Computed values

Q: What does HSE06 give for ordered Ge0.125Si0.875 [Pmma, no. 51]?
A: The calculated least direct gap is 1.09 eV and the calculated band gap with spin-orbit coupling is 0.96 eV.

Task: estimate the HSE06 result for Cs2MgS3 [Cc, no. 9].
Answer: calculated least direct gap 3.41 eV

In experiments on Na3BiO4 (P2/c), the band gap is 2.61 eV (monoclinic, powder).
Q: What does HSE06 give for Na3BiO4 [P2/c, no. 13]?
A: The calculated least direct gap is 2.85 eV, the calculated band gap with spin-orbit coupling is 2.74 eV, the density is 5.45 g/cm³ and the energy above competing phases is -62 meV/atom.

Task: estimate the HSE06 result for Cu2BeHfTe4 [P-42m, no. 111].
Answer: calculated least direct gap 2.33 eV, calculated band gap with spin-orbit coupling 1.90 eV, density 6.29 g/cm³ and energy above competing phases 62 meV/atom

Task: estimate the HSE06 result for Ba5Sn4O13 [P4/mmm, no. 123].
Answer: calculated least direct gap 2.85 eV and calculated band gap with spin-orbit coupling 2.65 eV

Q: What does HSE06 give for AgTcO4 [I4_1/amd, no. 141]?
A: The calculated least direct gap is 3.33 eV and the calculated band gap with spin-orbit coupling is 3.25 eV.

Task: estimate the HSE06 result for Cs2NaAs [Cmcm, no. 63].
Answer: calculated least direct gap 1.06 eV and calculated band gap with spin-orbit coupling 0.88 eV

Q: What does HSE06 give for TlCO3 [R-3, no. 148]?
A: The calculated least direct gap is 3.90 eV and the calculated band gap with spin-orbit coupling is 2.98 eV.

Task: estimate the HSE06 result for B7AsP6 [P3m1].
Answer: calculated least direct gap 3.17 eV and calculated band gap with spin-orbit coupling 1.33 eV

Q: What does r²SCANh give for CuZnGeO4 [P4122]?
A: The calculated least direct gap is 2.59 eV, the density is 6.15 g/cm³ and the energy above competing phases is 13 meV/atom.

Task: estimate the HSEsol result for CsZr2N3 [I4/mmm, no. 139].
Answer: calculated least direct gap 1.82 eV, calculated band gap with spin-orbit coupling 1.76 eV, density 6.18 g/cm³ and energy above competing phases 52 meV/atom

Q: What does r²SCANh give for La7Cu8GaO16 [P-1, no. 2]?
A: The calculated least direct gap is 3.08 eV, the density is 5.51 g/cm³ and the energy above competing phases is 64 meV/atom.

Task: estimate the HSE06 result for ZnGa2SnN4 [Pmn2_1, no. 31].
Answer: calculated least direct gap 2.08 eV and calculated band gap with spin-orbit coupling 2.08 eV

Q: What does HSE06 give for Tl2MoO4 [C2, no. 5]?
A: The calculated least direct gap is 4.30 eV and the calculated band gap with spin-orbit coupling is 3.94 eV.

Task: estimate the r2SCAN result for Mg2CdAs2 [Pcca] (no spin).
Answer: calculated least direct gap 1.07 eV

In experiments on Sr3(PO4)2 (R-3m), the density is 4.53 g/cm³ (trigonal).
Q: What does HSE06 give for α-Sr3(PO4)2?
A: The calculated least direct gap is 7.57 eV, the density is 4.49 g/cm³ and the energy above competing phases is -27 meV/atom.

Task: estimate the HSE06 result for BaLaInTiO6 [R3, no. 146].
Answer: calculated least direct gap 5.06 eV

Task: estimate the HSE06 result for K3Ir2H9 [R-3c, no. 167].
Answer: calculated least direct gap 3.69 eV and calculated band gap with spin-orbit coupling 3.55 eV

As measured, La4Ti3O12 (R-3) has a band gap of 3.95 eV (powder, diffuse reflectance onset).
Task: estimate the r²SCANh result for La4Ti3O12 [R-3, no. 148].
Answer: calculated least direct gap 4.34 eV, density 6.36 g/cm³ and energy above competing phases 8 meV/atom

Task: estimate the r2SCAN result for Cs2AgVSe2S2 [Fdd2].
Answer: calculated least direct gap 1.43 eV

Q: What does r2SCAN give for VO(OH) [I4/m, no. 87]?
A: The calculated least direct gap is 0.38 eV.

Q: What does HSE06 give for BaLaGaHfO6 [R3, no. 146]?
A: The calculated least direct gap is 6.23 eV and the calculated band gap with spin-orbit coupling is 6.12 eV.

Q: What does HSE06 give for BiSi3Te6 [C2/m, no. 12]?
A: The calculated least direct gap is 1.47 eV and the calculated band gap with spin-orbit coupling is 0.69 eV.

Q: What does HSE06 give for GaHfOSe2 [R3m, no. 160]?
A: The calculated least direct gap is 2.58 eV and the calculated band gap with spin-orbit coupling is 2.12 eV.